Calculations on Cd2 Ge1 P3 Sb1 Si1 in P1, no. 1 (same cell size and shape as Cd2SiGeP3As) with TPSSh yield a calculated lowest direct bandgap of 1.281 eV.

With DFT (PBEsol), we obtain for K2NbVS4 in P-6m2 a calculated lowest direct bandgap of 0.432 eV.

Calculations on Ag3 Au1 O8 Zn2 in P-1, no. 2 with evGW0@r2SCAN yield a calculated lowest direct bandgap of 2.293 eV.

Measurements on PbHfO3 (perovskite, Pbam) find a band gap of 3.4 eV (optical measurement). With mBJ, we obtain for lead hafnate in Ima2, no. 46 a calculated lowest direct bandgap of 3.502 eV.

Calculations on Cd1 Pb2 Sn1 Te4 in R3m, no. 160 (uniaxial [0001] strain of -1%) with hybrid DFT (HSE06) (remark: doubtful: the cell may not be fully relaxed) yield a calculated lowest direct bandgap of 0.930 eV and a strain energy of 0.597 meV per atom.

Calculations on Pt1 S1 Se3 Zr1 in Cm, no. 8 with HSE06+D3 yield a calculated lowest direct bandgap of 1.761 eV and a median optical transition energy of 4.195 eV.

Calculations on carbon dioxide in Cmce, no. 64 (at 0.5 GPa) with PBE0 yield a calculated lowest direct bandgap of 9.939 eV.

Experimentally, unstrained Ba2OTe (P4/nmm) has a band gap of 2.93 eV (single crystal, optical absorption edge). With hybrid DFT (HSE06), we obtain for Ba2OTe in P4/nmm (-1% biaxial strain in the (001) plane) a calculated lowest direct bandgap of 2.641 eV, a median optical transition energy of 6.476 eV, a strain energy of 2.283 meV per atom and a mean in-plane normal stress in the tension-positive convention of -1.071 GPa.

Calculations on H1 K1 P1 in P1, no. 1 (under uniaxial strain of +3% in the [100] direction, other dimensions fixed) with evGW0@r2SCAN yield a calculated lowest direct bandgap of 4.157 eV.

With DFT (PBEsol), we obtain for calcium zirconium oxide in I4/mcm, no. 140 (same cell size and shape as SrZrO3) a calculated lowest direct bandgap of 3.672 eV.

Calculations on GeSiCSn in I212121 (-1% uniaxial strain along [010]) with hybrid DFT (HSE06) yield a calculated lowest direct bandgap of 1.382 eV, a harmonic average of the effective mass of holes over crystal directions of 0.255 m_0, a strain energy of 0.879 meV per atom and a longitudinal stress in uniaxial tension (+) or compression (−) of -1.547 GPa.

Calculations on C10H10F6BrN2P in C2/m, no. 12 with rVV10 yield a calculated lowest direct bandgap of 3.995 eV.